a learned potential, harmonic, on a structure that the potential relaxed and DFT didn't run on LiMnGeF7 [C2, no. 5] finished: lowest Γ-point optical phonon frequency from a machine-learned potential (negative if imaginary) = 58 cm⁻¹, ML-potential frequency of the top Gamma-point phonon excluding the LO shift = 697 cm⁻¹, lowest cell-doubling zone-boundary phonon frequency (MLIP, imaginary modes shown as negative) = 16 cm⁻¹, frequency of the most unstable phonon mode with a machine-learned interatomic potential (negative, or 0 if all modes are stable) = 0 cm⁻¹, maximum phonon frequency (machine-learning potential) = 703 cm⁻¹, average vibrational frequency calculated with a machine-learned force field = 323 cm⁻¹
PET-MAD, harmonic (on a structure that the potential relaxed and DFT didn't) run on AgCoS2 [R-3m, no. 166] finished: lowest Γ-point optical phonon frequency from a machine-learned potential (negative if imaginary) = 76 cm⁻¹, ML-potential frequency of the top Gamma-point phonon excluding the LO shift = 410 cm⁻¹, lowest cell-doubling zone-boundary phonon frequency (MLIP, imaginary modes shown as negative) = 29 cm⁻¹, frequency of the most unstable phonon mode with a machine-learned interatomic potential (negative, or 0 if all modes are stable) = 0 cm⁻¹, maximum phonon frequency (machine-learning potential) = 417 cm⁻¹, average vibrational frequency calculated with a machine-learned force field = 244 cm⁻¹
a learned potential, harmonic, on a structure that the potential relaxed and DFT didn't run on NaZnF3 [Im-3] finished: lowest Γ-point optical phonon frequency from a machine-learned potential (negative if imaginary) = -58 cm⁻¹, ML-potential frequency of the top Gamma-point phonon excluding the LO shift = 515 cm⁻¹, lowest cell-doubling zone-boundary phonon frequency (MLIP, imaginary modes shown as negative) = -62 cm⁻¹, frequency of the most unstable phonon mode with a machine-learned interatomic potential (negative, or 0 if all modes are stable) = -62 cm⁻¹, maximum phonon frequency (machine-learning potential) = 546 cm⁻¹
PET-MAD, harmonic (on a structure that the potential relaxed and DFT didn't) run on BaFeH8 [I-4m2, no. 119] finished: lowest Γ-point optical phonon frequency from a machine-learned potential (negative if imaginary) = 94 cm⁻¹, ML-potential frequency of the top Gamma-point phonon excluding the LO shift = 2106 cm⁻¹, lowest cell-doubling zone-boundary phonon frequency (MLIP, imaginary modes shown as negative) = 30 cm⁻¹, frequency of the most unstable phonon mode with a machine-learned interatomic potential (negative, or 0 if all modes are stable) = 0 cm⁻¹, maximum phonon frequency (machine-learning potential) = 2106 cm⁻¹, average vibrational frequency calculated with a machine-learned force field = 905 cm⁻¹
PET-OMat, harmonic, on a structure that the potential relaxed and DFT didn't run on Sr3Ir2O9 [R-3m, no. 166] finished: lowest Γ-point optical phonon frequency from a machine-learned potential (negative if imaginary) = -133 cm⁻¹, ML-potential frequency of the top Gamma-point phonon excluding the LO shift = 737 cm⁻¹, lowest cell-doubling zone-boundary phonon frequency (MLIP, imaginary modes shown as negative) = -122 cm⁻¹, frequency of the most unstable phonon mode with a machine-learned interatomic potential (negative, or 0 if all modes are stable) = -133 cm⁻¹, maximum phonon frequency (machine-learning potential) = 741 cm⁻¹
PET-MAD, harmonic (on a structure that the potential relaxed and DFT didn't) run on K2HfI6 [I4/m] finished: lowest Γ-point optical phonon frequency from a machine-learned potential (negative if imaginary) = -12 cm⁻¹, ML-potential frequency of the top Gamma-point phonon excluding the LO shift = 144 cm⁻¹, lowest cell-doubling zone-boundary phonon frequency (MLIP, imaginary modes shown as negative) = -14 cm⁻¹, frequency of the most unstable phonon mode with a machine-learned interatomic potential (negative, or 0 if all modes are stable) = -14 cm⁻¹, maximum phonon frequency (machine-learning potential) = 172 cm⁻¹
a learned potential, harmonic, on a structure that the potential relaxed and DFT didn't run on Cu3SbS4 [Pmn21], element: Cu finished: lowest Γ-point optical phonon frequency from a machine-learned potential (negative if imaginary) = 53 cm⁻¹, ML-potential frequency of the top Gamma-point phonon excluding the LO shift = 372 cm⁻¹, lowest cell-doubling zone-boundary phonon frequency (MLIP, imaginary modes shown as negative) = 43 cm⁻¹, frequency of the most unstable phonon mode with a machine-learned interatomic potential (negative, or 0 if all modes are stable) = 0 cm⁻¹, maximum phonon frequency (machine-learning potential) = 381 cm⁻¹, average vibrational frequency calculated with a machine-learned force field = 197 cm⁻¹; vs experimental value: Cu3SbS4 (I-42m): highest zone-centre phonon = 344 cm⁻¹ (film, Raman)
PET-OMat, harmonic (on a structure that the potential relaxed and DFT didn't) run on iron tetrapolyvanadate [P4/m, no. 83] finished: lowest Γ-point optical phonon frequency from a machine-learned potential (negative if imaginary) = 23 cm⁻¹, ML-potential frequency of the top Gamma-point phonon excluding the LO shift = 1025 cm⁻¹, lowest cell-doubling zone-boundary phonon frequency (MLIP, imaginary modes shown as negative) = -28 cm⁻¹, frequency of the most unstable phonon mode with a machine-learned interatomic potential (negative, or 0 if all modes are stable) = -28 cm⁻¹, maximum phonon frequency (machine-learning potential) = 1170 cm⁻¹
a learned potential, harmonic, on a structure that the potential relaxed and DFT didn't run on thiogallate-type cadmium aluminum selenide finished: lowest Γ-point optical phonon frequency from a machine-learned potential (negative if imaginary) = 69 cm⁻¹, ML-potential frequency of the top Gamma-point phonon excluding the LO shift = 387 cm⁻¹, lowest cell-doubling zone-boundary phonon frequency (MLIP, imaginary modes shown as negative) = 43 cm⁻¹, frequency of the most unstable phonon mode with a machine-learned interatomic potential (negative, or 0 if all modes are stable) = 0 cm⁻¹, maximum phonon frequency (machine-learning potential) = 413 cm⁻¹, average vibrational frequency calculated with a machine-learned force field = 194 cm⁻¹
a learned potential, harmonic, on a structure that the potential relaxed and DFT didn't run on K2BrCl [Cmc21, no. 36] finished: lowest Γ-point optical phonon frequency from a machine-learned potential (negative if imaginary) = 37 cm⁻¹, ML-potential frequency of the top Gamma-point phonon excluding the LO shift = 196 cm⁻¹, lowest cell-doubling zone-boundary phonon frequency (MLIP, imaginary modes shown as negative) = 20 cm⁻¹, frequency of the most unstable phonon mode with a machine-learned interatomic potential (negative, or 0 if all modes are stable) = 0 cm⁻¹, maximum phonon frequency (machine-learning potential) = 202 cm⁻¹, average vibrational frequency calculated with a machine-learned force field = 108 cm⁻¹
a learned potential, harmonic, on a structure that the potential relaxed and DFT didn't run on Ba3SrTa2O9 [Cm, no. 8] finished: lowest Γ-point optical phonon frequency from a machine-learned potential (negative if imaginary) = -49 cm⁻¹, ML-potential frequency of the top Gamma-point phonon excluding the LO shift = 847 cm⁻¹, lowest cell-doubling zone-boundary phonon frequency (MLIP, imaginary modes shown as negative) = -88 cm⁻¹, frequency of the most unstable phonon mode with a machine-learned interatomic potential (negative, or 0 if all modes are stable) = -88 cm⁻¹, maximum phonon frequency (machine-learning potential) = 859 cm⁻¹
a learned potential, harmonic, on a structure that the potential relaxed and DFT didn't run on Mg3B5H21 [Cc] finished: lowest Γ-point optical phonon frequency from a machine-learned potential (negative if imaginary) = 34 cm⁻¹, ML-potential frequency of the top Gamma-point phonon excluding the LO shift = 2499 cm⁻¹, lowest cell-doubling zone-boundary phonon frequency (MLIP, imaginary modes shown as negative) = 19 cm⁻¹, frequency of the most unstable phonon mode with a machine-learned interatomic potential (negative, or 0 if all modes are stable) = 0 cm⁻¹, maximum phonon frequency (machine-learning potential) = 2501 cm⁻¹, average vibrational frequency calculated with a machine-learned force field = 1094 cm⁻¹